{"formula": "titanium monosilicide", "case": "(100) film, thickness ≈ 10 Å", "xc": "PBE", "work function [eV]": 2.98}
{"formula": "Cd3SSeTe", "sg": "#8", "case": "(010)-oriented surface, thickness t = 8.8 Å", "xc": "PBE", "ionization energy [eV]": 5.66}
{"formula": "PtNiGeSi", "sg": "#99", "case": "(110)-oriented surface, thickness t = 4.7 Å", "xc": "PET-OMat-S (machine-learned potential)", "surface energy [J/m²]": 0.66}
{"formula": "chalcopyrite AgGaSe2", "sg": "I-42d", "xc": "PBEsol", "volume [Å³ per atom]": 24.3, "experiment": "volume = 24.42 Å³/atom (diffraction)"}
{"formula": "anti-CdI2-type dititanium monoxide", "case": "(10-10)-oriented surface, thickness t = 10.2 Å", "xc": "PBE", "work function [eV]": 3.61}
{"formula": "magnesium monoxide", "sg": "#136", "xc": "HSE06@PBE", "calculated band gap [eV]": 4.91, "experiment": "MgO (Fm-3m): band gap = 7.83 eV"}
{"formula": "ZrTa2C3", "sg": "#164", "case": "neutral missing zirconium atom, simulation box of 24 atoms", "xc": "PBEsol", "mean outward shift of the defect site's first shell of neighbours [Å]": 0.048, "largest shift of a host atom [Å]": 0.075}
{"formula": "Pt3Se4Te2", "sg": "#156", "case": "bismuth incorporated on the tellurium sublattice (site 1 of 2), 1 in every 8 substituted", "xc": "PET-OMat-S (machine-learned potential)", "remark": "doubtful: it includes the strain energy of another functional's geometry", "substitution energy [eV]": 0.25}
{"formula": "ordered NbWS1.5Se2Te0.5", "sg": "#8", "xc": "LDA", "formation energy [eV per atom]": -0.82}
{"formula": "Ba4HfZrPb2O12", "sg": "I4/mmm", "xc": "MACE-MPA-0 (machine-learned potential)", "volume [Å³ per atom]": 15.8}
{"formula": "CoNiGeSi", "sg": "P21/m", "case": "(001) surface, 11.7 Å film", "xc": "r2SCAN", "work function [eV]": 4.32}
{"formula": "iron palladium", "sg": "#166", "xc": "PBEsol", "lattice constant a [Å]": 2.670, "lattice constant c [Å]": 12.86}
{"formula": "NaSb", "sg": "#14", "case": "(001)-oriented surface, thickness t = 11.2 Å", "xc": "HSE06@PBE", "calculated band gap [eV]": 1.31, "experiment": "bulk NaSb (P21/c): band gap = 0.82 eV"}
{"formula": "ordered HfTe1.5S1.5", "case": "selenium incorporated on the sulfur sublattice (next to 2 Hf and 2 Te) in a sheet, 16.7% Se doping", "xc": "PBE", "density of states within about 0.4 eV of the Fermi level [states/eV per atom]": 0.194}
{"formula": "CrCo3Si4", "sg": "R3", "case": "neutral Co vacancy, 32-atom cell", "xc": "PBEsol", "density of states within about 0.4 eV of the Fermi level [states/eV per atom]": 0.750, "spin polarisation near the Fermi level [%]": -4.95, "largest spin moment on one atom [μB]": 0.702}
{"formula": "ordered Cd0.5Hg0.5S", "sg": "#8", "xc": "rev-vdW-DF2", "formation energy [eV per atom]": -0.48}
{"formula": "ordered W0.75Mo0.25Si2", "sg": "#10", "case": "aluminum incorporated on the silicon sublattice (site 4 of 4), 1 in every 16 substituted", "xc": "r2SCAN+rVV10", "remark": "doubtful", "density of states within about 0.4 eV of the Fermi level [states/eV per atom]": 0.166}
{"formula": "Na3PN2O6", "sg": "#44", "case": "(010)-oriented surface, thickness t = 15.7 Å", "xc": "revPBE", "remark": "doubtful: it includes the strain energy of another functional's geometry", "surface energy [J/m²]": 0.16}
{"formula": "ordered Be2Zn3Se0.5S1.5Te3", "sg": "#6", "xc": "PBE", "electron effective mass [electron masses]": 0.16}
{"formula": "W2CSi", "sg": "#187", "case": "(11-20)-oriented surface, thickness t = 10.4 Å", "xc": "PBEsol", "surface energy [J/m²]": 2.87}
{"formula": "rhombohedral chromic bromide", "case": "sheet, 2L", "xc": "rev-vdW-DF2", "largest spin moment on one atom [μB]": 2.905}
{"formula": "rock-salt CsF", "sg": "Fm-3m", "case": "(110) surface, 8.5 Å film", "xc": "RPBE", "electron affinity [eV]": 0.87}
{"formula": "LiGe2N3", "sg": "#36", "case": "carbon incorporated on the nitrogen sublattice (4-fold site), 1 in every 18 substituted", "xc": "PBEsol", "calculated widest gap near the Fermi level [eV]": 1.506, "calculated gap between filled and empty levels [eV]": 0.579, "experiment": "undoped LiGe2N3 (Cmc21): band gap = 3.9 eV (powder, diffuse reflectance)"}
{"formula": "Li2O", "sg": "Fm-3m", "case": "(111) surface, 15.9 Å film", "xc": "HSE06@PBE", "electron affinity [eV]": 0.89}
{"formula": "ordered Cd0.75Zn0.25Te0.75Se0.25", "sg": "#38", "xc": "r2SCAN", "electron effective mass [electron masses]": 0.10}
{"formula": "Bi2Sb2Se3TeS2", "sg": "Pm", "case": "sheet, 2 layers", "xc": "PBE+D3(BJ)", "cleavage energy [J/m²]": 0.40}
{"formula": "NbWSi4", "sg": "#12", "xc": "PET-MAD-S 1.6 (machine-learned potential)", "formation energy [eV per atom]": -0.38}
{"formula": "magnesium germanium nitride", "sg": "#156", "case": "-0.5% biaxial strain in the (0001) plane, indexed on the ordered cell", "xc": "LAK", "calculated gap between filled and empty levels [eV]": 0.825}
{"formula": "ordered AlTe0.5Se0.5", "sg": "#160", "case": "sheet, 2L", "xc": "HSE03", "calculated band gap [eV]": 1.87}
{"formula": "gold", "sg": "#225", "case": "(110)-oriented surface, thickness t = 17.2 Å", "xc": "PBE", "density of states within about 0.2 eV of the Fermi level [states/eV per atom]": 0.295}
{"formula": "TiAl2", "sg": "#65", "case": "(010)-oriented surface, thickness t = 18.1 Å", "xc": "PBEsol", "density of states within about 0.2 eV of the Fermi level [states/eV per atom]": 0.461}
{"formula": "Hf3TaNb2C6", "sg": "#164", "case": "neutral oxygen interstitial, supercell size: 36 atoms, reference: pure elements", "xc": "PBE", "formation energy [eV]": 1.33}